HSE06@PBE gives NaAg2PS4 (space group I-42m) (-1.2% uniaxial strain along [001]) a calculated band gap of 2.8 eV. CHGNet 0.3.0+D3(BJ) (machine-learned potential) gives orthorhombic SiSe2 (space group Ibam) (-0.75% biaxial strain in the (001) plane) an elastic strain energy of 0.228 meV per atom and a ⟨σ∥⟩ (tension positive) of -0.195 GPa. revPBE predicts that PbAl₂Te₄ (space group I422, no. 97) has an average electron effective mass of 0.19 m0. PET-OMat-S (machine-learned potential) predicts that RbAg3BrICl2 (space group P4/mmm) has a lowest ω_opt(Γ) (< 0 if imaginary) of -80.67 1/cm. PBEsol predicts that ordered Ba₀.₅Ca₀.₅SnO₃ (space group Fm3̄m, no. 225) has a ρ_calc of 6.235 g/cm³, an average distance from each atom to its closest neighbor of 2.210 angstrom, a unit cell dimension a of 8.164 angstrom and an average distance from the Sn site to its 6 nearest neighbors of 2.041 angstrom. PBE predicts that Ni₃SO₆ (space group R3, no. 146) (spin-polarized, FM) has a unit cell dimension a of 4.951 angstrom, a length of lattice vector c of 13.45 angstrom, a ρ_calc of 5.307 g/cm³ and an average distance from each atom to its closest neighbor of 1.806 angstrom. PET-OMAD-S (machine-learned potential) predicts that Ti2HfCN2 (space group P3m1) has an average volume per atom of 10 A^3/atom. In the lab, unstrained SiO2 (P3121) shows a = 4.917, c = 5.407 Å (diffraction). In the lab, unstrained SiO2 (α-quartz (low quartz), P3121) shows a density of 2.65 g/cm³. PBEsol gives α-quartz SiO₂ (space group P3₂21, no. 154) (uniaxial strain ε = +0.75% along [0001]) a unit cell dimension a of 4.955 angstrom, a length of lattice vector c of 5.494 angstrom, a ρ_calc of 2.562 g/cm³, an average distance from each atom to its closest neighbor of 1.621 angstrom, a shortest bond length from Si to its first coordination sphere of 1.621 angstrom and a distance from Si to its farthest first-shell neighbor of 1.625 angstrom. revPBE predicts that a two-dimensional crystal of TlGaSSe (remark: doubtful) has an EA of 4.3 eV. Measurements on SrTiO3 (Pm-3m) find a Poisson's ratio of 0.237, a longitudinal speed of sound of 8.029 km/s (perovskite, 298 K, Hill average of single-crystal elastic constants, ultrasonic pulse), a transverse speed of sound of 4.778 km/s (perovskite, cubic, 298 K, Hill average of single-crystal constants, ultrasonic pulse) and a Debye temperature of 515 K (from heat capacity below 9 K, on a single crystal). rigid-ion Morse (force field) predicts that cubic SrTiO₃ (relaxed from Pmmm) has a Poisson's ratio (Hill) of 0.261, a longitudinal sound speed in the polycrystalline material of 7.676 km/s, a transverse wave speed cT in a polycrystalline solid of 4.368 km/s and an elastic-constant Debye temperature TD of 630.2 K. When TiN (Fm-3m) is measured, the volume is 9.51 Å³/atom (diffraction). PBEsol predicts that rocksalt TiN (space group Fm3̄m, no. 225) has an average volume per atom of 9 A^3/atom. PBE gives Ba₂AlNbO₆ (space group Fm3̄m, no. 225) an average volume per atom of 13 A^3/atom. PBEsol predicts that Co₃NiFe₈ (space group Pm3̄m, no. 221) has a bulk modulus B of 168 GPa. PET-OMat-S (machine-learned potential) predicts that Al₅InN₆ (space group C2/m, no. 12) has an E_form of -0.9 eV/atom. r²SCAN gives ordered Mg₀.₅Cd₀.₅S (space group R3̄m, no. 166) (under an applied pressure of 8 GPa) a calculated band gap of 2.0 eV. PBE predicts that LiCuIn₂Te₄ (space group I4̄, no. 82) has an average electron effective mass of 0.09 m0. SevenNet-0 (machine-learned potential) gives SnSi7C8 (space group P3m1) a lowest ω_opt(Γ) (< 0 if imaginary) of 71.46 1/cm. When CdS (P63mc) is measured, the C33 is 93.8 GPa (hexagonal, single crystal, constant electric field), the C44 is 15.04 GPa (hexagonal, single crystal, constant electric field), the Poisson's ratio is 0.38 (hexagonal, polycrystal, 293 K), the longitudinal speed of sound is 4500 m/s (hexagonal, point group 6mm, single crystal, extensional mode), the transverse speed of sound is 1.79 km/s and the Debye temperature is 219 K (wurtzite, 0 K). LDA gives greenockite (CdS) a C33 of 101.7 GPa, a C44 of 15.47 GPa, a Poisson's ratio (Hill) of 0.372, a longitudinal sound speed in the polycrystalline material of 4.238 km/s, a transverse wave speed cT in a polycrystalline solid of 1.913 km/s and an elastic-constant Debye temperature TD of 221.4 K. r²SCAN predicts that ordered In₀.₅Al₀.₅P₀.₅As₀.₅ (space group Pm, no. 6) (uniaxial strain ε = +3% along [010]) has an average volume per atom of 25 A^3/atom. r²SCAN gives Ni₂Bi₃ (space group P3̄m1, no. 164) a mean density of states in a window of roughly ±0.2 eV centred on EF of 0.624 states/eV per atom. PET-OMAD-S (machine-learned potential) predicts that Ga2PSb (space group P3m1) (on the lattice of In2PSb) has a bulk modulus B of 19 GPa. PBE+U gives RbKFeO₂ (space group P2₁2₁2₁, no. 19) a magnetization M of 0.0 μ_B/atom. MACE-MPA-0 (machine-learned potential) gives AuAl₂Bi₂ (space group C2/c, no. 15) (uniaxial strain ε = +1% along [001]) an average volume per atom of 25 A^3/atom. r²SCAN gives WFe (space group Cmmm, no. 65) a calculated band gap of 0.0 eV.